Compound	Space group	Functional	Remark	Result	measured
Gd12Al17Si3O45N3	P1	r2SCAN	the magnetic order is undecided	largest atom-resolved magnetic moment 6.87 μB; magnetic polarization J 0.00 T; energy advantage of parallel spin alignment over the best alternative arrangement -1 meV per magnetic atom	-
VCoAs	F-43m	r2SCAN	-	largest atom-resolved magnetic moment 1.28 μB; magnetic polarization J 0.28 T; magnitude of the spin polarisation P at the Fermi energy 100 %	-
Li$_3$Mn$_3$O$_8$	R$\bar{3}$m	r2SCAN	-	largest atom-resolved magnetic moment 2.37 μB; magnetic polarization J 0.70 T; magnitude of the spin polarisation P at the Fermi energy 100 %; energy advantage of parallel spin alignment over the best alternative arrangement 7.5 meV per magnetic atom	-
KBa$_7$Sr$_7$Cm(O$_2$)$_{16}$	P1	r2SCAN	the magnetic order is undecided	largest atom-resolved magnetic moment 6.42 μB; magnetic polarization J 0.11 T; energy advantage of parallel spin alignment over the best alternative arrangement 0.0 meV per magnetic atom	-
Cr$_3$H$_3$SiCO$_6$	P$\bar{3}$	r²SCAN+U+rVV10	-	largest atom-resolved magnetic moment 2.39 μB; magnetic polarization J 0.00 T; energy advantage of parallel spin alignment over the best alternative arrangement -80 meV per magnetic atom	-
W3SbSe5	Pm	r²SCAN+rVV10	the magnetic order is undecided	largest atom-resolved magnetic moment 0.13 μB; magnetic polarization J 0.01 T; magnitude of the spin polarisation P at the Fermi energy 19 %; energy advantage of parallel spin alignment over the best alternative arrangement 4 meV per magnetic atom	-
alpha-europium(II) metaborate	-	r2SCAN	the magnetic order is undecided	largest atom-resolved magnetic moment 6.76 μB; magnetic polarization J 0.96 T; energy advantage of parallel spin alignment over the best alternative arrangement 0.0 meV per magnetic atom	-
Ni$_3$Ir$_2$Cu$_2$Pb	P4/nmm	r2SCAN	the magnetic order is undecided	largest atom-resolved magnetic moment 0.39 μB; magnetic polarization J 0.00 T; magnitude of the spin polarisation P at the Fermi energy 0.00 %; energy advantage of parallel spin alignment over the best alternative arrangement -1 meV per magnetic atom	-
Sr7CuPd8F48	P-1	r2SCAN	the magnetic order is undecided	largest atom-resolved magnetic moment 0.77 μB; magnetic polarization J 0.01 T	-
A15 Ta$_3$Au	Pm$\bar{3}$n	r2SCAN	the magnetic order is undecided	largest atom-resolved magnetic moment 0.07 μB; magnetic polarization J 0.07 T; magnitude of the spin polarisation P at the Fermi energy 1 %; energy advantage of parallel spin alignment over the best alternative arrangement 0.9 meV per magnetic atom	-
Ni8PdPt3Ir4O32	Pmm2	r2SCAN	the magnetic order is undecided	largest atom-resolved magnetic moment 1.09 μB; magnetic polarization J 0.22 T; magnitude of the spin polarisation P at the Fermi energy 31 %; energy advantage of parallel spin alignment over the best alternative arrangement 6 meV per magnetic atom	-
Ni$_3$Pt$_5$	Im$\bar{3}$m	r2SCAN	-	largest atom-resolved magnetic moment 1.01 μB; magnetic polarization J 0.49 T; magnitude of the spin polarisation P at the Fermi energy 65 %; energy advantage of parallel spin alignment over the best alternative arrangement 23 meV per magnetic atom	-
NiIn$_{14}$Ge$_6$S$_{28}$	P$\bar{1}$	r²SCANh	the magnetic order is undecided	largest atom-resolved magnetic moment 1.57 μB; magnetic polarization J 0.02 T	-
BaLaSb	P4/nmm	r²SCAN+rVV10	the magnetic order is undecided	largest atom-resolved magnetic moment 0.61 μB; magnetic polarization J 0.15 T; magnitude of the spin polarisation P at the Fermi energy 17 %; energy advantage of parallel spin alignment over the best alternative arrangement 2.3 meV per magnetic atom	-
Na$_7$Nb$_8$O$_{24}$	R3	r2SCAN	the magnetic order is undecided	largest atom-resolved magnetic moment 0.06 μB; magnetic polarization J 0.02 T; energy advantage of parallel spin alignment over the best alternative arrangement 1 meV per magnetic atom	-
CaNiGe2O6	C2/c	r²SCAN+U	-	largest atom-resolved magnetic moment 1.72 μB; magnetic polarization J 0.00 T; energy advantage of parallel spin alignment over the best alternative arrangement -3 meV per magnetic atom	ordered moment 2.09 μB (for Ni, 1.4 K, neutron powder diffraction)
UReB4	Pbam	r2SCAN	-	largest atom-resolved magnetic moment 1.37 μB; magnetic polarization J 0.00 T; magnitude of the spin polarisation P at the Fermi energy 0.00 %; energy advantage of parallel spin alignment over the best alternative arrangement -30 meV per magnetic atom	-
BaThAl	R-3m	r²SCAN+rVV10	-	largest atom-resolved magnetic moment 0.15 μB; magnetic polarization J 0.00 T; magnitude of the spin polarisation P at the Fermi energy 0.00 %; energy advantage of parallel spin alignment over the best alternative arrangement -6 meV per magnetic atom	-
Nd$_{16}$O$_{25}$	R3	r2SCAN	4f moments left out; the magnetic order is undecided	largest atom-resolved magnetic moment 0.79 μB; magnetic polarization J 0.03 T; energy advantage of parallel spin alignment over the best alternative arrangement 3 meV per magnetic atom	-
CoPt$_2$	P6$_3$mc	PBEsol	-	largest atom-resolved magnetic moment 1.98 μB; magnetic polarization J 0.00 T; magnitude of the spin polarisation P at the Fermi energy 0.00 %; energy advantage of parallel spin alignment over the best alternative arrangement -11 meV per magnetic atom	-
Ti$_4$Mo$_5$Al$_{23}$	P4/mmm	r2SCAN	the magnetic order is undecided	largest atom-resolved magnetic moment 0.51 μB; magnetic polarization J 0.00 T; magnitude of the spin polarisation P at the Fermi energy 0.00 %; energy advantage of parallel spin alignment over the best alternative arrangement -2 meV per magnetic atom	-
Mn40Fe15Be	P1	r2SCAN	-	largest atom-resolved magnetic moment 3.44 μB; magnetic polarization J 0.00 T; magnitude of the spin polarisation P at the Fermi energy 0.00 %	-
Nb$_2$PtS$_6$	P$\bar{3}$m1	r2SCAN	the magnetic order is undecided	largest atom-resolved magnetic moment 0.43 μB; magnetic polarization J 0.10 T; magnitude of the spin polarisation P at the Fermi energy 79 %; energy advantage of parallel spin alignment over the best alternative arrangement 0.0 meV per magnetic atom	-
MnCo5Ga6	Immm	r2SCAN	-	largest atom-resolved magnetic moment 3.36 μB; magnetic polarization J 0.00 T; magnitude of the spin polarisation P at the Fermi energy 0.00 %; energy advantage of parallel spin alignment over the best alternative arrangement -17 meV per magnetic atom	-
Ni$_8$O$_7$	P$\bar{3}$m1	r2SCAN	-	largest atom-resolved magnetic moment 1.57 μB; magnetic polarization J 0.00 T; energy advantage of parallel spin alignment over the best alternative arrangement -184 meV per magnetic atom	-
naquite (iron monosilicide)	-	r2SCAN	the magnetic order is undecided	largest atom-resolved magnetic moment 1.50 μB; magnetic polarization J 0.00 T; magnitude of the spin polarisation P at the Fermi energy 0.00 %; energy advantage of parallel spin alignment over the best alternative arrangement -1.9 meV per magnetic atom	FeSi (phase not stated): saturation moment per atom 0.1 μB (5 K, disordered alloy, per Fe atom, magnetisation measurements)
Co2RhPd2	I4/mmm	r2SCAN	-	largest atom-resolved magnetic moment 2.27 μB; magnetic polarization J 1.03 T; magnitude of the spin polarisation P at the Fermi energy 63 %; energy advantage of parallel spin alignment over the best alternative arrangement 23.6 meV per magnetic atom	-
HfZr$_3$Fe$_6$Al$_2$	R3m	r2SCAN	-	largest atom-resolved magnetic moment 2.34 μB; magnetic polarization J 0.00 T; magnitude of the spin polarisation P at the Fermi energy 0.00 %; energy advantage of parallel spin alignment over the best alternative arrangement -9 meV per magnetic atom	-
Fe$_4$BP$_2$	I4/mcm	r2SCAN	the magnetic order is undecided	largest atom-resolved magnetic moment 2.13 μB; magnetic polarization J 0.00 T; magnitude of the spin polarisation P at the Fermi energy 0.00 %; energy advantage of parallel spin alignment over the best alternative arrangement -4 meV per magnetic atom	-
CaTiF$_5$	C2/c	r²SCAN+U+rVV10	the magnetic order is undecided	largest atom-resolved magnetic moment 0.69 μB; magnetic polarization J 0.11 T; energy advantage of parallel spin alignment over the best alternative arrangement 0.0 meV per magnetic atom	-
LaNiO2	P4/mmm	r2SCAN	-	largest atom-resolved magnetic moment 0.97 μB; magnetic polarization J 0.00 T; magnitude of the spin polarisation P at the Fermi energy 0.00 %; energy advantage of parallel spin alignment over the best alternative arrangement -76 meV per magnetic atom	-
Mn$_8$VSi$_{15}$O$_{40}$	P$\bar{1}$	r²SCAN+U	the magnetic order is undecided	largest atom-resolved magnetic moment 4.21 μB; magnetic polarization J 0.39 T; energy advantage of parallel spin alignment over the best alternative arrangement -1 meV per magnetic atom	-